Computed values

Compound; Space group; System; expt.; Theory; Result
PdNiGeSi; P2_1, monoclinic; point defect Cu_Ni, on 1 of 8 sublattice sites; -; r²SCAN+rVV10; density of states within about 0.4 eV of the Fermi energy 0.335 states/eV per atom
Zr2TiN3; P-3m1, trigonal; point defect F_N (next to 3 Ti and 3 Zr), 8.33% F-doped; -; PBEsol; density of states within about 0.4 eV of the Fermi energy 0.392 states/eV per atom
ζ′-Au5Sn; -; point defect Cu_Au (next to 9 Au and 3 Sn), 20% Cu-doped; -; revTPSS; density of states within about 0.4 eV of the Fermi energy 0.269 states/eV per atom
AuMnSn; F-43m; -; ordered moment = 3.8 μB (for Mn); r2SCAN; "density of states within about 0.4 eV of the Fermi energy 0.291 states/eV per atom; spin polarisation near the Fermi level 23.21 %; largest local magnetic moment (spin contribution) 4.221 μ_B"
SnPb3Ge4; I-42m, tetragonal; -; -; optB88-vdW; density of states within about 0.4 eV of the Fermi energy 0.139 states/eV per atom
TaW2Si6; C2/m, monoclinic; -; -; PBE; density of states within about 0.4 eV of the Fermi energy 0.228 states/eV per atom
Ag6InSn; P4/mmm; neutral Sn vacancy, 32-atom cell; -; PBEsol; density of states within about 0.4 eV of the Fermi energy 0.303 states/eV per atom
NbMoSe4; P-6m2; W substituting for Mo, 1 in 4; -; PBE; density of states within about 0.4 eV of the Fermi energy 0.403 states/eV per atom